First-principles data

HSE predicts that t-lanthanum orthovanadate has a calculated electronic band gap of 4.52 eV. Measurements on LaVO4 (monoclinic monazite, P21/c) find a band gap of 3.5 eV (powder). PW91 gives the ThSi2-type barium digermanide(110) surface (slab thickness = 8.3 Å) a workfunction of 3.15 eV. GGA-PBEsol predicts that cubic Li₃NaI₄ [Pm3̄m] has a volume of 27.7 Å3/atom. PET-OMat-S (machine-learned potential) predicts that Cs2PbGeIBr5 [I4mm] has a heat of formation of -1.29 eV/atom. HSE06@PBE gives a sheet of monoclinic HgCdBr₄ [C2/m] (2 layers thick) a calculated direct gap Eg,dir of 3.124 eV. GGA-PBE gives diamond-cubic germanium [Fd3̄m] a volume of 23.9 Å3/atom. Experiment gives it a volume of 22.64 Å³/atom (298 K, diffraction). GGA-PBEsol predicts that a neutral Sn vacancy in rutile SnO2 [P42/mnm] (24-atom cell) has a total spin magnetic moment of the cell of 3.99 μB and a highest spin moment of any atom of 0.563 μB. GGA-PBEsol predicts that a Hg substitutional on Si (Hg_Si) in tetragonal SiAl₇ [P4/mmm] (1 out of 8) has a lattice parameter along the a axis of 5.667 Å, a lattice constant c of 3.990 Å, an average distance from the impurity site to the 12 nearest atoms of 2.884 Å and a volume change per atom of 0.878 %.